Within DFT (PBEsol), orthorhombic Pb1 Se3 Sn3 Te1 (Amm2, orthorhombic) is found to have a calculated band gap of 0.0 eV. Within DFT (r2SCAN), Pd2NiGe4 (R-3m) (on the lattice of Pd2NiSn4) is found to have a calculated band gap of 0.0 eV. Within DFT (LDA), Ba2Cd2As2O (I4/mmm) is found to have a calculated band gap of 0.0 eV. rhombohedral Ag1 In4 Pt2 (R-3m, rhombohedral) (on the lattice of Ni2AgIn4) was studied in HISS, where its calculated band gap equals 0.0 eV. Within hybrid DFT (HSE06), NaLaTi2O6 (P4/mmm) (on the lattice of NaLaZr2O6) is found to have a calculated band gap of 2.8 eV. Within SCAN, tetragonal As1 Li2 S4 Tl1 (I-42m, tetragonal) (+0.5% biaxial strain in the (100) plane) is found to have a calculated band gap of 1.7 eV. Within DFT (PBEsol), monoclinic Cd2 O8 Si1 Sn2 (C2/m, monoclinic) (at 7.5 GPa) is found to have a calculated band gap of 1.2 eV. When unstrained SnBr2 (Pnma) is measured, the band gap is 3.5 eV (single crystal, 300 K, optical absorption). SnBr2 (Pnma) (+3% uniaxial strain along [001]) was studied in DFT (LDA), where its calculated band gap equals 2.3 eV.